Computed values

## 1T-zirconium diselenide
B3LYP results
remark: it relaxed far from the starting structure
calculated energy band gap: 1.8 eV
lab value: band gap 1.18 eV

## YNaTe<sub>4</sub>O<sub>10</sub> in P4<sub>2</sub>/nbc, No. 133, r²SCAN-relaxed geometry
DD-RSH-CAM with spin-orbit coupling results
calculated energy band gap: 5.8 eV

## YbAs in Fm-3m
PBE0 results
calculated energy band gap: 0.0 eV
lab value: band gap 0 eV (a metal, no gap)

## V<sub>2</sub>NaO<sub>4</sub> in C2/c, No. 15
BLYP results
calculated energy band gap: 0.0 eV

## trirutile cobalt tantalate
GGA-PBEsol results
calculated energy band gap: 0.3 eV
lab value: optical gap 3.22 eV (taking the gap as direct, at an unstated temperature, by diffuse reflectance, on a powder)

## Ta<sub>4</sub>Ba<sub>5</sub>O<sub>15</sub> in P-3m1, No. 164
r2SCAN, corrected for spin-orbit coupling results
calculated energy band gap: 3.5 eV
lab value: band gap 3.9 eV (layered perovskite type, powder)

## monoclinic thallium gallium diselenide in C2/c, No. 15, using the r2SCAN-rVV10 relaxed structure
GLLB-SC results
calculated energy band gap: 2.2 eV
lab value: band gap 1.93 eV (indirect)

## chalcopyrite cadmium silicon phosphide, r²SCAN-relaxed geometry
G0W0 from PBE results
calculated energy band gap: 2.0 eV
lab value: band gap 2.1 eV (chalcopyrite, 77 K, pseudodirect)